Calculated properties

| crystal | symmetry | case | theory | remark | result | experiment |
|---|---|---|---|---|---|---|
| layered LiVO2 | R-3m | - | HSE06+D3 | - | m$_{spin}$(V) 1.47 μ_B | - |
| yellow-phase CsSnI3 | Pnma | - | r2SCANh | - | computed energy band gap 2.83 eV | - |
| K2Zn(CN)4 | Fd-3m | - | r2SCANh | - | elastic stiffness coefficient c$_{33}$ 26.8 GPa; elastic stiffness coefficient c$_{44}$ 3.6 GPa; elastic stiffness coefficient c$_{66}$ 3.6 GPa | - |
| monoclinic NaSmP$_2$S$_6$ | P2$_1$/c | r²SCAN-relaxed geometry | CAM-B3LYP | 4f levels left out | computed energy band gap 6.70 eV | - |
| rhombohedral Bi$_2$Se$_3$ | - | - | r2SCAN | - | bulk modulus 22 GPa | bulk modulus = 53 GPa (rhombohedral tetradymite, 300 K, high-pressure powder XRD) |
| half-Heusler HfNiSn | F$\bar{4}$3m | - | HSEsol | - | isotropic modulus of rigidity 92.5 GPa; E$_{iso}$ 230 GPa; polycrystalline Poisson's ratio ν 0.241; elastic stiffness coefficient c$_{11}$ 283 GPa; elastic stiffness coefficient c$_{12}$ 80.8 GPa; elastic stiffness coefficient c$_{13}$ 80.8 GPa | shear modulus = 65.9 GPa (half-Heusler, isotropic polycrystal, printed as c44, RUS), Young's modulus = 161.1 GPa (half-Heusler, polycrystal, RUS), Poisson's ratio = 0.223 (half-Heusler, polycrystal, hot-pressed) |
| A15 Mo3Si | Pm-3n | - | r2SCAN+D4 | - | elastic stiffness coefficient c$_{33}$ 509 GPa; elastic stiffness coefficient c$_{44}$ 123 GPa; elastic stiffness coefficient c$_{66}$ 123 GPa | C44 = 130 GPa (single crystal, nanoindentation) |
| orthorhombic CsYHgSe$_3$ | Cmcm | - | revPBE+D3 | - | enthalpy of formation -1.24 eV/atom | - |
| bcc Fe | - | - | revPBE | - | unit-cell edge length a 2.853 angstrom | a = 2.86 Å (α, bcc, 293 K) |
| calcite-type CdCO$_3$ | - | - | rev-vdW-DF2 | - | enthalpy of formation -1.45 eV/atom | formation enthalpy = -1.556 eV/atom |
| rhombohedral RbBO$_2$ | R$\bar{3}$c | - | HSE06 | - | volume per atom 16.6 Å³/atom | volume = 16.12 Å³/atom (293 K, diffraction) |
| rock-salt PbSe | - | - | r2SCANh | - | computed minimum direct band gap 0.99 eV | smallest direct gap = 0.29 eV (rocksalt, 300 K) |
| half-Heusler HfPdSn | - | - | r2SCANh | - | unit-cell edge length a 6.312 angstrom | a = 6.299 Å (diffraction) |
| cubic LiZnN | F$\bar{4}$3m | r²SCAN-relaxed geometry | HISS | - | computed minimum direct band gap 2.67 eV | band gap = 1.98 eV (photoacoustic spectroscopy) |
| cubic NiO | Fm$\bar{3}$m | - | rev-vdW-DF2 | - | volume per atom 9.0 Å³/atom | volume = 9.08 Å³/atom (diffraction) |
| tistarite (Ti$_2$O$_3$) | - | - | AM05 | - | m$_{spin}$(Ti) 0.00 μ_B | - |